DFT results

Task: estimate the HSE03 result for Au2CuSn [R3m].
Answer: density of states within about 0.2 eV of the Fermi level 0.280 states/eV per atom and mean Fermi velocity 11.70 10⁵ m/s

Task: estimate the GGA-PBEsol result for Ti6CuPd [Pm-3].
Answer: lowest optical phonon at the zone centre (negative if imaginary) 142.6 cm⁻¹, electron-phonon coupling constant λ 0.694 and electrons' mean free path at 300 K 1.853 nm

Task: estimate the MACE-MPA-0 (machine-learned potential) result for BaZn2PtAu [I4mm].
Answer: lowest optical phonon at the zone centre (negative if imaginary) 53.98 cm⁻¹

Task: estimate the GGA-PBEsol result for TiIrAl4 [Cmmm].
Answer: lowest optical phonon at the zone centre (negative if imaginary) -62.31 cm⁻¹

Task: estimate the GGA-PBEsol result for Na3TaS2Se2 [Fmm2].
Answer: volume 23.9 Å³ per atom

Q: What does GW (G0W0@PBE) give for Sr2Ca4Te5Se [C2/m]?
A: The calculated band gap is 2.82 eV.

Task: estimate the GGA-PBEsol result for CaSn2Sb [P4/mmm] (biaxially strained by -3% in the (001) plane).
Answer: density of states within about 0.2 eV of the Fermi level 0.499 states/eV per atom and mean in-plane stress, positive in tension -2.558 GPa

Q: What does optB88-vdW give for Cs2K2Mg4SbAs3 [I4mm] (biaxially strained by +0.75% in the (001) plane)?
A: The volume is 30.8 Å³ per atom.

Q: What does HSEsol give for HfV2C2 [R-3m]?
A: The calculated band gap is 0.00 eV.

Q: What does SevenNet-0 (machine-learned potential) give for LuNiAs [P63/mmc]?
A: The bulk modulus is 120 GPa.

Task: estimate the AM05 result for Ta2VCN2 [Ama2].
Answer: density of states within about 0.4 eV of the Fermi level 0.301 states/eV per atom

Q: What does r2SCAN+rVV10 give for B2 MnPd [Pm-3m] (remark: not the ground state)?
A: The density of states within about 0.2 eV of the Fermi level is 0.510 states/eV per atom, the spin polarisation near the Fermi level is -45.94 % and the largest spin moment on one atom is 4.235 μB.
Measurements on MnPd (P4/mmm) find an ordered moment of 4.4 μB (for Mn, neutron diffraction).

Q: What does HSE06+D3(BJ) give for Hf2PtSe6 [P-3m1] (on the lattice of Hf2PtS6)?
A: The density of states within about 0.2 eV of the Fermi level is 0.093 states/eV per atom.

Q: What does HSEsol+SOC give for In3GaP4 [Pm]?
A: The calculated band gap is 1.32 eV.
Experiment gives In0.75Ga0.25P (P63mc) a band gap of 1.6 eV (nanostructure, 10 K, photoluminescence assigned to band-to-band emission).

Task: estimate the GFN1-xTB (tight binding) result for In3Al2P3As2 [Imm2] (biaxially strained by -2% in the (001) plane).
Answer: energy relative to the unstrained cell 4.180 meV/atom and mean in-plane stress, positive in tension -1.383 GPa

Task: estimate the LDA result for Sc2IrGa [Fm-3m].
Answer: volume 16.6 Å³ per atom

Task: estimate the r²SCAN result for Sc2Ge2Te7 [C2/m].
Answer: density of states within about 0.4 eV of the Fermi level 0.427 states/eV per atom

Q: What does GGA-PBEsol give for Na2AgI3 [Immm]?
A: The mean electron effective mass is 0.24 electron masses.

Q: What does r²SCAN give for Ge3C [R3m]?
A: The lattice constant a is 3.628 Å, the lattice constant c is 18.12 Å, the density is 5.544 g/cm³, the mean distance to the nearest neighbour is 2.122 Å, the shortest distance from C to its first shell of neighbours is 1.993 Å and the longest distance from C to its first shell of neighbours is 2.177 Å.

Q: What does AM05 give for Ag2TiF6 (silver hexafluorotitanate) [P-31m] (remark: doubtful: the cell is unstable against strain in DFT)?
A: The elastic constant C44 is 8.19 GPa, the Poisson's ratio (Hill average) is 0.459, the longitudinal speed of sound in a polycrystal is 3.808 km/s, the transverse speed of sound in a polycrystal is 1.047 km/s and the elastic Debye temperature is 145.2 K.

Task: estimate the HSE result for Mn2OSe [I-42d] (remark: not the ground state).
Answer: volume 18.8 Å³ per atom

Task: estimate the r²SCAN result for FeRh3Al2 [P4/mmm] (uniaxial [100] strain of -3%) (remark: without LO-TO splitting).
Answer: highest zone-center phonon frequency 386 cm⁻¹

Q: What does GGA-PBEsol give for AuAg2Sn [P4/mmm]?
A: The density of states within about 0.2 eV of the Fermi level is 0.302 states/eV per atom, the mean Fermi velocity is 11.15 10⁵ m/s, the shear modulus (Hill average) is 23.19 GPa, the Young's modulus (Hill average) is 65.04 GPa, the elastic constant C11 is 137.2 GPa and the elastic constant C12 is 107.7 GPa.

Task: estimate the GW (G0W0@r2SCAN) result for MgZn5S2Te4 [Cm].
Answer: calculated band gap 2.48 eV

Task: estimate the BEEF-vdW result for Ge2N2O [Cmc21] (uniaxial [010] strain of -2%).
Answer: energy relative to the unstrained cell 2.598 meV/atom and uniaxial stress, positive in tension -2.637 GPa

Task: estimate the LDA result for Pb2O3 [P21/c] (at 8 GPa).
Answer: calculated band gap 1.01 eV

Q: What does revTPSS give for RuPtGaAl [F-43m]?
A: The formation energy is -0.70 eV per atom.

Q: What does r²SCAN give for Ga3AlN2P2 [Cm] (+1.5% axial strain along [010] at fixed cross-section)?
A: The lowest optical phonon at the zone centre (negative if imaginary) is 89.70 cm⁻¹.

Q: What does PET-OMat-S (machine-learned potential) give for Ag2B [P-3m1]?
A: The volume is 14.2 Å³ per atom.

Task: estimate the WC result for MgLaCuAu [R3m] (in the unit cell of MgLaPtAu).
Answer: density of states within about 0.2 eV of the Fermi level 0.652 states/eV per atom and mean Fermi velocity 4.956 10⁵ m/s

Task: estimate the HSE result for Mg2Si [Fm-3m] (+2% biaxial strain in the (001) plane, other dimensions held).
Answer: calculated smallest direct gap 2.238 eV, energy relative to the unstrained cell 7.716 meV/atom and mean in-plane stress, positive in tension 2.792 GPa
Measurements on unstrained Mg2Si (Fm-3m) find a smallest direct gap of 2.17 eV.

Task: estimate the rev-vdW-DF2 result for In3SbTe2 (IST) [Immm] (external pressure of 2 GPa).
Answer: volume 29.1 Å³ per atom